monoclinic Mg2La2Ag3AuIn2 [C2, #5] by r²SCAN+SOC (remark: doubtful) -> electronic density of states near the Fermi level (within about 0.2 eV) 0.598 states/eV per atom
tetragonal Cu2SnSiS4 [I-42m, #121], at the lattice parameters of Cu2CoSiS4 by rMS-RPBEl -> electronic density of states near the Fermi level (within about 0.2 eV) 0.100 states/eV per atom
Cd8S6SeTe [R3m], +1% uniaxial strain along [0001] by DFT-HSE06 -> calculated lowest direct bandgap 0.489 eV, strain-induced change in total energy 0.584 meV/atom, uniaxial stress (tension positive) 0.698 GPa
cubic Ba2ZrSnO6 [Fm-3m, #225], at 6 GPa by PET-MAD-S 1.6+D3(BJ) (machine-learned potential) -> mean atomic volume 14 Å³/atom
orthorhombic La2GaSn [Amm2, #38] by DFT-r2SCAN -> crystal density 6.371 g/cm^3, average nearest-neighbor distance ⟨d_NN⟩ 3.053 Å, length of lattice vector a 4.340 Å, b-axis lattice constant 4.743 Å, lattice parameter c 11.81 Å, avg. NN distance at the La site (7 neighbors) 3.361 Å
orthorhombic ZrAgInAl [Pmmm, #47] by DFT-HSE06 (remark: without LO-TO splitting) -> highest-frequency Γ mode without LO–TO splitting 285 cm⁻¹
SrLaPt2Ga2 [P-3m1] by MACE-MPA-0 (machine-learned potential) (remark: without LO-TO splitting) -> highest-frequency Γ mode without LO–TO splitting 166 cm⁻¹
CdHgSTe [Pmm2] by WC -> lowest q = 0 optical phonon frequency ν_opt (minus sign if imaginary) 14.53 cm⁻¹
tetragonal MgScZr2 [P4mm, #99] by DFT-PBEsol -> E_f 0.0 eV per atom
orthorhombic Rh2Sn3Pb [Fmm2, #42] by DFT-r2SCAN -> mean atomic volume 20 Å³/atom
fcc Pt by DFT-PBEsol -> mean atomic volume 15 Å³/atom [experiment: volume = 15.08 Å³/atom (diffraction)]
monoclinic VSn2I6 [C2/m, #12] by N12 -> harmonic mean of the directional hole effective masses 1.147 m₀, maximum local spin moment 2.587 Bohr magnetons
Cu2HgPbS4 [I-42m], +1% biaxial strain in the (001) plane by DFT-r2SCAN -> relative change in the (001) interplanar spacing -1.405 %
Sr2TiGeO6 [Fm-3m] by DFT-HSE06 -> crystal density 5.732 g/cm^3, average nearest-neighbor distance ⟨d_NN⟩ 2.065 Å, length of lattice vector a 7.685 Å, avg. NN distance at the Ge site (6 neighbors) 1.895 Å
BaCu2Si [P63/mmc] by DFT-PBEsol -> lowest q = 0 optical phonon frequency ν_opt (minus sign if imaginary) 41.75 cm⁻¹, basal-plane ρ_e-ph at 300 K 17.59 uOhm cm, phonon-limited electrical resistivity ρ_c at 300 K 55.96 uOhm cm, λ_e-ph 0.412, mean free path l_e of conduction electrons at 300 K 8.824 nm
hexagonal RbNaSc2S4 [P-6m2, #187] by WC -> harmonic mean of the directional hole effective masses 0.557 m₀